Computed values

Measurements on Na2AsTe2 (P212121) find a volume of 29.92 Å³/atom (diffraction).
Task: estimate the r2SCAN+rVV10 result for Na₂AsTe₂ (space group No. 19).
Answer: mean atomic volume 29.3 A^3/atom

Q: What does r²SCAN give for RbGe₃As₃ (space group No. 62)?
A: The mean atomic volume is 27.7 A^3/atom.

Task: estimate the r²SCAN result for ScMg3Au2 (space group Pmc21).
Answer: mean atomic volume 19.7 A^3/atom

Q: What does r²SCAN give for MgZn7Se8 (space group F-43m)?
A: The mean atomic volume is 23.2 A^3/atom.

Task: estimate the r²SCAN result for ZnBeTe₂ (space group No. 115).
Answer: mean atomic volume 25.6 A^3/atom

Q: What does r2SCANh give for Ba₂ZnTeO₆ (space group No. 225)?
A: The mean atomic volume is 13.4 A^3/atom.

Q: What does r²SCAN give for MnFeP₂ (space group No. 26)?
A: The mean atomic volume is 11.8 A^3/atom.

In the lab, HfSiO4 (I41/amd) shows a volume of 10.73 Å³/atom (diffraction).
Q: What does r²SCAN give for HfSiO₄ (hafnium silicate) (space group No. 65)?
A: The mean atomic volume is 10.1 A^3/atom.

Q: What does HSE06 give for LaCO (space group No. 12)?
A: The mean atomic volume is 17.2 A^3/atom.

When ErTl (Pm-3m) is measured, the volume is 25.41 Å³/atom (diffraction).
Task: estimate the r²SCAN result for ErTl (space group No. 221).
Answer: mean atomic volume 26.2 A^3/atom

Task: estimate the r²SCAN result for SrAuGa (space group No. 44).
Answer: mean atomic volume 23.8 A^3/atom

Task: estimate the r2SCAN+rVV10 result for BiTeS (space group C2/m).
Answer: mean atomic volume 31.1 A^3/atom

As measured, CaTiO3 (Pnma) has a volume of 11.17 Å³/atom (diffraction).
Task: estimate the r2SCAN+rVV10 result for orthorhombic calcium titanate (space group No. 62).
Answer: mean atomic volume 11.1 A^3/atom

Task: estimate the r²SCAN result for Sc₃IrAl₃Ge₂ (space group No. 189).
Answer: mean atomic volume 17.4 A^3/atom

Task: estimate the HSE06 result for Ba₂Sr₅B₄S₁₃ (space group No. 15).
Answer: mean atomic volume 24.0 A^3/atom

Q: What does r²SCAN give for KMn₆O₁₂ (space group No. 87)?
A: The mean atomic volume is 10.8 A^3/atom.

Q: What does r²SCAN give for ThCo₂Al₁₀ (space group No. 63)?
A: The mean atomic volume is 15.6 A^3/atom.

Q: What does r2SCAN+rVV10 give for Cu₂ZnGeSe₂S₂ (space group No. 31)?
A: The mean atomic volume is 19.9 A^3/atom.

Q: What does r2SCAN+U give for ZrVO₄ (space group No. 13)?
A: The mean atomic volume is 10.4 A^3/atom.

Q: What does r²SCAN give for LuPt₂Al (space group No. 194)?
A: The mean atomic volume is 18.0 A^3/atom.

Experimentally, Ca2AuN (Cmcm) has a volume of 19.89 Å³/atom (diffraction).
Q: What does r²SCAN give for Ca2AuN (space group Cmcm)?
A: The mean atomic volume is 19.7 A^3/atom.

Task: estimate the r²SCAN result for CuInSnSe₄ (space group No. 82).
Answer: mean atomic volume 27.1 A^3/atom

Q: What does r2SCAN+rVV10 give for CaZnTeSe (space group No. 160)?
A: The mean atomic volume is 31.7 A^3/atom.

Measurements on Na2SiO3 (Cmc21) find a volume of 12.58 Å³/atom (diffraction).
Task: estimate the r²SCAN result for Na₂SiO₃ (sodium metasilicate) (space group No. 36).
Answer: mean atomic volume 12.7 A^3/atom

Q: What does GGA-PBEsol give for Mn₃CoSi (space group No. 198)?
A: The mean atomic volume is 10.8 A^3/atom.

Task: estimate the r2SCAN+rVV10 result for HgGa4P4Se (space group R3m).
Answer: mean atomic volume 21.4 A^3/atom

Q: What does r2SCAN+U+rVV10 give for Y3VO6 (space group R-3)?
A: The mean atomic volume is 13.5 A^3/atom.

Task: estimate the r²SCAN result for ScSi (space group Pnma).
Answer: mean atomic volume 18.1 A^3/atom

Q: What does HSE06+D3 give for Ca(OH)I (space group No. 186)?
A: The mean atomic volume is 18.9 A^3/atom.

As measured, CuO (C2/c) has a volume of 9.85 Å³/atom (diffraction).
Q: What does r2SCAN+U give for monoclinic cupric oxide?
A: The mean atomic volume is 10.6 A^3/atom.

Q: What does r²SCAN give for Er₂SnC (space group No. 194)?
A: The mean atomic volume is 21.6 A^3/atom.

Experiment gives Hg6Si2O7 (C2/m) a volume of 16.74 Å³/atom (diffraction).
Q: What does r²SCAN give for Hg₆Si₂O₇ (space group No. 12)?
A: The mean atomic volume is 17.1 A^3/atom.